First-principles data

Crystal; Symmetry; Case; Theory; Remark; Maximum zone-center phonon frequency (no LO-TO splitting) [cm^-1]; experiment
MgCuSSe; P3m1, No. 156; -; MACE-MPA-0 (machine-learned potential); without LO-TO splitting; 344; -
Sc4Ti3O12; R-3; -; GGA-PBE; without LO-TO splitting; 737; -
ordered AlP0.5Sb0.5; R3m, No. 160; (0001)-plane biaxial strain: +0.5%; MACE-MPA-0 (machine-learned potential); without LO-TO splitting; 405; -
tetragonal platinous sulfide; -; -; GFN1-xTB (tight binding); "doubtful: it relaxed to a cell whose proportions differ from the given one's by over 8%; without LO-TO splitting"; 371; -
ordered NbAs0.125P0.875; C2, No. 5; -; MACE-MPA-0 (machine-learned potential); without LO-TO splitting; 287; -
ordered AlP0.375As0.625; R3m, No. 160; -; PET-MAD-S 1.6+D3(BJ) (machine-learned potential); without LO-TO splitting; 466; -
CaMgAsI; Pmm2, No. 25; -; GGA-PBE; without LO-TO splitting; 325; -
Sb2Te3; R-3m; -1% biaxial strain in the (0001) plane; PET-MAD-S 1.6+D3(BJ) (machine-learned potential); without LO-TO splitting; 183; unstrained Sb2Te3 (rhombohedral, R-3m): highest zone-centre phonon = 165 cm⁻¹ (Raman spectroscopy)
ThIr2Si2; P4/nmm, No. 129; -; GGA-PBEsol; without LO-TO splitting; 440; -
CdHgPCl; P3m1, No. 156; -; MACE-MPA-0 (machine-learned potential); without LO-TO splitting; 293; -
ZnSiN2 (zinc silicon nitride); R3m, No. 160; (0001)-plane biaxial strain: +0.8%; PBE+D3(BJ); without LO-TO splitting; 997; -
TiN (titanium(III) nitride); -; (001)-plane biaxial strain: +2%; GGA-PBEsol; without LO-TO splitting; 553; -
Si (elemental silicon); C2/m, No. 12; (001)-plane biaxial strain: +1.6%; PET-OMat-S (machine-learned potential); without LO-TO splitting; 515; unstrained Si (diamond cubic, Fd-3m): highest zone-centre phonon = 520 cm⁻¹ (single crystal, micro-Raman)
Hg4Zn4S5Se3; Cm; -; Stillinger-Weber (force field); without LO-TO splitting; 428; -
HfSnS2Se2; P3m1, No. 156; under an applied pressure of 2 GPa; PBE+D3(BJ); without LO-TO splitting; 336; -
WC-type niobium(III) nitride; -; (0001) biaxial strain, ε∥ = -2.4%, ε⊥ = 0; GGA-PBE; without LO-TO splitting; 564; -
Sc2InN3; P-3m1; -; r2SCAN+D3(BJ); without LO-TO splitting; 641; -
Hf3Mo3C2N4; P3m1, No. 156; -; PET-MAD-S 1.6 (machine-learned potential); without LO-TO splitting; 609; -
SrZrN2; R-3m, No. 166; (0001) biaxial strain, ε∥ = -2.4%, ε⊥ = 0; DFT-LDA; without LO-TO splitting; 637; -
CdZnSi; P-6m2; -; PET-MAD-S 1.6 (machine-learned potential); without LO-TO splitting; 308; -
BaBrI; F-43m, No. 216; under an applied pressure of 4 GPa; GGA-PBEsol; without LO-TO splitting; 121; -
CsSbI4; Cmmm; -; PET-MAD-S 1.6 (machine-learned potential); without LO-TO splitting; 143; -
low cristobalite (silicon(IV) oxide); -; (100)-plane biaxial strain: +1%; GGA-PBEsol; without LO-TO splitting; 1194; unstrained SiO2 (P41212): highest zone-centre phonon = 1196 cm⁻¹ (powder, infrared spectroscopy)
Al2Cu; P-3m1, No. 164; -; EAM (force field); "doubtful: it relaxed to a cell whose proportions differ from the given one's by over 8%; without LO-TO splitting"; 328; -
Mn2TeSe; R-3m; -; PET-OMat-S (machine-learned potential); without LO-TO splitting; 187; -
YIn2N3; P-3m1, No. 164; -; PET-MAD-S 1.6 (machine-learned potential); without LO-TO splitting; 574; -
Ga3AlAs3Bi; Amm2, No. 38; -; PET-OMAD-S+D3(BJ) (machine-learned potential); without LO-TO splitting; 331; -
BiTeCl (bismuth tellurium chloride); P6_3mc, No. 186; (0001)-plane biaxial strain: +4.5%; PBE+D3(BJ); without LO-TO splitting; 178; -
CoSbS2Te2; P-6m2, No. 187; -; PET-OMat-S (machine-learned potential); without LO-TO splitting; 381; -
AgCuO; Cmme, No. 67; under an applied pressure of 10 GPa; PBE+D3(BJ); "doubtful: it relaxed to a cell whose proportions differ from the given one's by over 8%; without LO-TO splitting"; 462; -
ordered W0.5Mo0.5Se2; P-6m2, No. 187; -; LDA+SOC; without LO-TO splitting; 355; -
NaAu2; Fd-3m; -; vdW-DF-cx; without LO-TO splitting; 224; -